First-principles data

Within PET-OMat-S (machine-learned potential), MgScB4 [Immm, no. 71] is found to have an energy of formation of -0.47 eV per atom.
Within PBE+D3(BJ), a 2D slab of scandium sesquitelluride [R-3m, no. 166] (1 ML) is found to have a calculated band gap of 0.41 eV.
Within DFT-PBEsol, a Bi-for-Nb substitution in WC-type niobium(III) nitride (with 25% bismuth) is found to have a density of states within about 0.4 eV of the Fermi level of 0.377 states/eV per atom.
Within PET-OMat-S (machine-learned potential), TaNbN2 [P-6m2, no. 187] is found to have an energy of formation of -1.17 eV per atom.
Within PET-OMat-S (machine-learned potential), a (11-20)-oriented HfTaN2 surface [P-6m2, no. 187] (6.1-Å-thick slab) is found to have a surface energy of 2.04 J/m².
Within DFT-PBEsol, a neutral S monovacancy in a sheet of Ge2SSe (supercell size: 36 atoms, reference: pure elements) is found to have a defect formation energy of 2.14 eV.
Within DFT-PBE, Hf4Sn2SiGeO16 [P-4m2, no. 115] (remark: doubtful: it includes the strain energy of another functional's geometry) is found to have an energy of formation of -2.55 eV per atom.
Within DFT (LDA), a neutral P monovacancy (site 3 of 8) in In3GaP4 [P3m1, no. 156] (calculated in a cell of 48 atoms) (remark: doubtful) is found to have a net spin moment of the cell of 0.380 μB and a largest spin moment on one atom of 0.108 μB.
Within SCAN, Hf3C2N [Immm, no. 71] (remark: doubtful: it includes the strain energy of another functional's geometry) is found to have an energy of mixing from HfN and HfC in the Fm-3m structure of -75.14 meV/atom.
Within HSE06@PBE, the (001) surface of NaMgF3 [Pnma] (8.0 Å film) is found to have a calculated smallest direct gap of 8.008 eV.
Within LDA (VWN), NbW2Si6 [C2/m, no. 12] is found to have a density of states within about 0.2 eV of the Fermi level of 0.280 states/eV per atom.
TiZrSn2S8 [C2/m] was studied in DFT-PBEsol, where its energy of mixing from TiSn3S8 and TiZr3S8 in the R-3m structure equals 31.57 meV/atom.
Within MEAM (force field), MnFe5 [C2/m, no. 12] is found to have a volume of 11.8 Å³ per atom.
Within r²SCAN+rVV10, a 2D slab of 2H graphite (carbon) (4 ML) is found to have a work function of 4.33 eV. Experiment gives C (graphene monolayer, P63/mmc) a work function of 4.4 eV (monolayer, UPS).
a (100)-oriented InAlO3 surface [C2/m, no. 12] (6.3-Å-thick slab) was studied in DFT-PBEsol, where its mean distance to the nearest neighbour equals 1.855 Å, its distance between the film's outermost nuclei equals 4.166 Å and its shortest distance between two atoms equals 1.779 Å.
Within DFT-PBE, Pt10AuAlAs2 [Pmmm, no. 47] is found to have a density of 16.86 g/cm³, a mean distance to the nearest neighbour of 2.591 Å, a lattice constant a of 3.981 Å, a lattice constant b of 7.281 Å, a lattice constant c of 7.899 Å and a mean distance from As to its 8 nearest neighbours of 2.549 Å.
Within DFT (LDA), nickel monosilicide [Pmmn, no. 59] is found to have a density of states within about 0.4 eV of the Fermi level of 0.289 states/eV per atom.
A 2D slab of 4H-plumbous iodide (2 ML) was studied in GLLB-SC, where its calculated band gap equals 4.11 eV. Experiment gives PbI2 (P63mc) an optical gap of 2.58 eV (nanostructure, 3 layers, 3 nm, 4 K, exciton photoluminescence peak wavelength).
Within MS2, a (11-20)-oriented GaAlNP surface [P3m1, no. 156] (6.9-Å-thick slab) is found to have a calculated smallest direct gap of 1.878 eV.
Within PET-OMat-S (machine-learned potential), ScAgGe [P-62m, no. 189] is found to have an energy of formation of -0.57 eV per atom.
Within DFT-r2SCAN, a Co-for-Fe substitution in ε-iron monosilicide [P213, no. 198] (with 12.5% cobalt) is found to have a lattice constant a of 4.431 Å, a mean distance from the doped site to its 13 nearest neighbours of 2.535 Å and a change in volume per atom of 1.792 %.
Within DFT-PBE, GaAlAs2 [Cm, no. 8] is found to have a calculated band gap of 1.01 eV.
Within DFT (LDA), a neutral Ru monovacancy in KBa3Ru2O9 [P63/mmc, no. 194] (calculated in a cell of 30 atoms) is found to have a net spin moment of the cell of 7.98 μB and a largest spin moment on one atom of 1.398 μB.
The (010) surface of GaAl4As5 [Cm] (4.0 Å film) was studied in PET-OMat-S (machine-learned potential), where its surface energy equals 0.55 J/m².
a (010)-oriented IrPtSi2 surface [P21/m, no. 11] (8.9-Å-thick slab) was studied in DFT-PBE, where its mean distance to the nearest neighbour equals 2.375 Å, its distance between the film's outermost nuclei equals 7.086 Å and its shortest distance between two atoms equals 2.321 Å.
a (110)-oriented HfTiN2 surface [P4/mmm, no. 123] (4.4-Å-thick slab) was studied in DFT-PBEsol, where its work function equals 2.69 eV.
Li4Br3Cl [Pm-3m, no. 221] was studied in PET-MAD-S 1.6 (machine-learned potential), where its elastic Debye temperature equals 299.9 K.
a (001)-oriented ullmannite-type PdSbS surface (9.4-Å-thick slab) was studied in DFT-PBE, where its mean distance to the nearest neighbour equals 2.490 Å, its distance between the film's outermost nuclei equals 7.792 Å and its shortest distance between two atoms equals 2.449 Å.
CGe2Si5 [R3m, no. 160] was studied in DFT-PBEsol, where its density of states within about 0.4 eV of the Fermi level equals 0.105 states/eV per atom.
A neutral O monovacancy (site 2 of 5) in Pb2TiSnO6 [Amm2, no. 38] (calculated in a cell of 30 atoms) was studied in DFT-PBEsol, where its calculated widest gap near the Fermi level equals 2.028 eV and its calculated gap between filled and empty levels equals 2.028 eV.
Within MACE-MPA-0 (machine-learned potential), Fe3NiB2 [Fmm2, no. 42] is found to have a lowest optical phonon at the zone centre (negative if imaginary) of 77.19 cm⁻¹.
Within DFT-PBEsol, a (11-20)-oriented TaSiC2 surface [R3m, no. 160] (6.4-Å-thick slab) is found to have an electron affinity of 4.15 eV.